Computed values

Within rev-vdW-DF2, 2H-MoTe2 (P63/mmc) (+1.5% biaxial strain in the (0001) plane) is found to have a calculated direct gap Eg,dir of 0.915 eV. As measured, unstrained MoTe2 (P63/mmc) has a smallest direct gap of 1.06 eV (spectroscopic ellipsometry).